| Formula | Space group | System | observed | Method | Remark | Result |
|---|---|---|---|---|---|---|
| ZrSeTe | - | sheet | - | rSCAN | - | density of states within about 0.2 eV of the Fermi energy 0.206 states/eV per atom |
| WSnC2 (tungsten tin carbide) | No. 156 | - | - | GGA-PBE | - | density of states within about 0.2 eV of the Fermi energy 0.256 states/eV per atom; average Fermi velocity 5.199 10⁵ m/s |
| La3Ag intermetallic | No. 194 | at 2 GPa | - | GGA-PBEsol | - | density of states within about 0.2 eV of the Fermi energy 1.218 states/eV per atom |
| Ti3V2CN4 | No. 160 | at 9 GPa | - | GGA-PBE | - | density of states within about 0.2 eV of the Fermi energy 0.470 states/eV per atom |
| LiAc4HgGe2 (lithium actinium mercury germanide) | No. 166 | +3% uniaxial strain along [0001], other dimensions held | - | GGA-PBEsol | - | density of states within about 0.2 eV of the Fermi energy 0.942 states/eV per atom; energy relative to the unstrained structure 5.670 meV atom⁻¹; longitudinal stress in uniaxial tension (+) or compression (−) 1.960 GPa |
| Ag4SrCS | No. 187 | - | - | PBE+D3(BJ) | - | density of states within about 0.2 eV of the Fermi energy 0.210 states/eV per atom |
| AgBSi | No. 194 | - | - | optB86b-vdW | - | density of states within about 0.2 eV of the Fermi energy 0.155 states/eV per atom |
| IrPt2PdSi4 (iridium platinum palladium silicide) | No. 6 | +1% biaxial strain in the (001) plane | - | GGA-PBE | - | density of states within about 0.2 eV of the Fermi energy 0.249 states/eV per atom; energy relative to the unstrained structure 2.607 meV atom⁻¹; mean in-plane stress (negative in compression) 2.755 GPa |
| NbTiS4 (niobium titanium sulfide) | No. 164 | - | - | r2SCAN+rVV10 | - | density of states within about 0.2 eV of the Fermi energy 0.386 states/eV per atom |
| TiTaN2 (titanium tantalum nitride) | No. 187 | - | - | SCAN | - | density of states within about 0.2 eV of the Fermi energy 0.422 states/eV per atom; average Fermi velocity 3.956 10⁵ m/s |
| TaWMo intermetallic | No. 42 | +1.6% biaxial strain in the (001) plane, other dimensions held | - | GGA-PBEsol | - | density of states within about 0.2 eV of the Fermi energy 0.482 states/eV per atom; average Fermi velocity 7.496 10⁵ m/s |
| Na2Hg2CTe | P-6m2 | - | - | LDA (VWN) | - | density of states within about 0.2 eV of the Fermi energy 0.421 states/eV per atom |
| YMgGe (yttrium magnesium germanide) | No. 63 | - | - | DFT-LDA | - | density of states within about 0.2 eV of the Fermi energy 0.551 states/eV per atom |
| Ni2GeSi | No. 11 | -1% uniaxial strain along [010] | - | GGA-PBE | - | density of states within about 0.2 eV of the Fermi energy 0.322 states/eV per atom; energy relative to the unstrained structure 0.420 meV atom⁻¹; longitudinal stress in uniaxial tension (+) or compression (−) -1.094 GPa |
| Hf3CN | No. 148 | - | - | SCAN | - | density of states within about 0.2 eV of the Fermi energy 0.622 states/eV per atom |
| AgAuCd2Bi2 intermetallic | No. 160 | +1% biaxial strain in the (0001) plane, other dimensions held | - | WC | - | density of states within about 0.2 eV of the Fermi energy 0.370 states/eV per atom |
| CsCl-type NiMn | - | +3% shear strain between [001] and [110] | - | GGA-PBEsol | - | density of states within about 0.2 eV of the Fermi energy 0.766 states/eV per atom; spin polarization near E_F -65.44 %; largest atomic spin magnetic moment 3.324 Bohr magnetons; energy relative to the unstrained structure 3.902 meV atom⁻¹; tangential stress 3.558 GPa |
| RuNi3Ge3Si | No. 6 | +2.4% biaxial strain in the (001) plane | - | GGA-PBEsol | - | density of states within about 0.2 eV of the Fermi energy 0.337 states/eV per atom; energy relative to the unstrained structure 12.28 meV atom⁻¹; mean in-plane stress (negative in compression) 6.108 GPa |
| B3 hafnium(III) nitride | - | -1% biaxial strain in the (110) plane | - | GGA-PBE | - | density of states within about 0.2 eV of the Fermi energy 0.317 states/eV per atom; average Fermi velocity 7.475 10⁵ m/s |
| CuSnO2 (copper tin oxide) | - | atomically thin sheet, +2% uniaxial strain along a shortest lattice vector | - | GGA-PBE | doubtful | density of states within about 0.2 eV of the Fermi energy 0.233 states/eV per atom |
| YInN2 (yttrium indium nitride) | No. 123 | - | - | GGA-PBE | doubtful | density of states within about 0.2 eV of the Fermi energy 0.031 states/eV per atom |
| Pt2AuAg intermetallic | No. 25 | - | - | r²SCAN | - | density of states within about 0.2 eV of the Fermi energy 0.432 states/eV per atom; average Fermi velocity 7.518 10⁵ m/s |
| Nb3RuCN2 | No. 107 | at 4 GPa | - | GGA-PBEsol | - | density of states within about 0.2 eV of the Fermi energy 0.558 states/eV per atom |
| cubic perovskite BaNbO3 | Pm-3m | -3% biaxial strain in the (001) plane, other dimensions held | - | GGA-PBEsol | - | density of states within about 0.2 eV of the Fermi energy 0.223 states/eV per atom; energy relative to the unstrained structure 39.16 meV atom⁻¹; mean in-plane stress (negative in compression) -16.57 GPa |
| simple cubic elemental silicon | - | - | - | SCAN | - | density of states within about 0.2 eV of the Fermi energy 0.403 states/eV per atom; average Fermi velocity 13.66 10⁵ m/s |
| NbCrGe (niobium chromium germanide) | No. 189 | +3% uniaxial strain along [0001] | - | GGA-PBE | - | density of states within about 0.2 eV of the Fermi energy 0.604 states/eV per atom |
| AlCu intermetallic | No. 166 | -3% biaxial strain in the (0001) plane, other dimensions held | - | r²SCAN | - | density of states within about 0.2 eV of the Fermi energy 0.300 states/eV per atom; average Fermi velocity 8.806 10⁵ m/s |
| CuGaSi (copper gallium silicide) | No. 129 | -4.5% biaxial strain in the (001) plane | - | GGA-PBE | - | density of states within about 0.2 eV of the Fermi energy 0.290 states/eV per atom; mean in-plane stress (negative in compression) -3.391 GPa |
| AsRuO3 | No. 160 | - | - | GGA-PBEsol | - | density of states within about 0.2 eV of the Fermi energy 0.611 states/eV per atom |
| Zr2TiN3 (zirconium titanium nitride) | No. 71 | - | - | TPSS | - | density of states within about 0.2 eV of the Fermi energy 0.390 states/eV per atom |
| PbSi3C3Sn | No. 156 | - | - | GGA-PBEsol | - | density of states within about 0.2 eV of the Fermi energy 0.246 states/eV per atom |
| CuMnAs (copper manganese arsenide) | No. 25 | +0.5% biaxial strain in the (001) plane | CuMnAs (Pnma): ordered moment = 4.3 μB (for Mn, give or take 0.2, at 6 K, by neutron diffraction, on a single crystal of Cu₀.₉₈Mn₀.₉₆As) | GGA-PBE | - | density of states within about 0.2 eV of the Fermi energy 0.622 states/eV per atom; spin polarization near E_F 11.48 %; largest atomic spin magnetic moment 3.165 Bohr magnetons |